DFT results

| Formula | Symmetry | Case | Method | Result | observed |
|---|---|---|---|---|---|
| TaRu₂Si | No. 123 | - | LDA | bulk modulus K 292 GPa | - |
| InGa₅NPBi₄ | No. 25 | - | r²SCAN | density of states within about 0.4 eV of the Fermi energy 0.119 states/eV per atom | - |
| HfZrP2S2 | Imm2 | - | GGA-PBEsol | lowest q = 0 optical phonon frequency ν_opt (minus sign if imaginary) 115.0 cm^-1 | - |
| CdHgZn₂S₄ | No. 160 | -1.5% [112̄0] uniaxial strain | GGA-PBEsol | volume per atom 21.9 Å3/atom | - |
| hexagonal-diamond Ge | P63/mmc | - | PET-OMat-S (machine-learned potential) | volume per atom 24.0 Å3/atom | Ge (Fd-3m): volume 22.64 Å³/atom (298 K, diffraction) |
| OII-hafnium oxide | - | -3% [010] uniaxial strain | GGA-PBEsol | volume per atom 9.6 Å3/atom | unstrained HfO2 (P21/c): volume 11.53 Å³/atom (diffraction) |
| WRu₂Cu | No. 123 | - | GGA-PBEsol | single-crystal elastic constant C13 233.5 GPa; single-crystal elastic constant C33 295.6 GPa; single-crystal elastic constant C44 158.4 GPa; Drude plasma energy ħω_p averaged over directions 6.521 eV; basal-plane Drude plasma energy ħω_p 7.093 eV; unscreened plasma frequency along c 5.193 eV | - |
| Sn3TeSe5 | R3 | - | HSE06 | computed minimum direct energy gap 1.154 eV | - |
| SrCaAg2 | P4/mmm | - | optB88-vdW | formation energy -0.35 eV/atom | - |
| Li₂ZnSnSe₂Te₂ | No. 5 | - | LDA | computed energy band gap 0.76 eV | - |
| Ca₃SnSe₄ | No. 65 | - | HSE06 | computed minimum direct energy gap 2.448 eV | - |
| NaAlS₂ | No. 119 | - | GGA-PBEsol | directional harmonic mean hole mass ⟨1/mh*⟩⁻¹ 0.949 m_0; single-crystal elastic constant C11 126.0 GPa; single-crystal elastic constant C12 1.92 GPa; single-crystal elastic constant C13 17.89 GPa; single-crystal elastic constant C33 89.42 GPa | - |
| Rb₃K₃OS₂ | No. 42 | - | DD-RSH-CAM | computed minimum direct energy gap 3.552 eV | - |
| BaSrAl₄ | No. 216 | - | r²SCAN | electron-phonon resistivity at 300 K 27.6 uOhm cm | - |
| BaSrAg₂P₂ | No. 164 | (0001) in-plane biaxial strain of -3.6% | GGA-PBEsol | E(ε) − E(0) 30.33 meV atom⁻¹; mean in-plane stress σ∥ (positive = tensile) -5.983 GPa | - |
| In5P4Sb | Imm2 | - | r²SCAN | computed minimum direct energy gap 0.304 eV | - |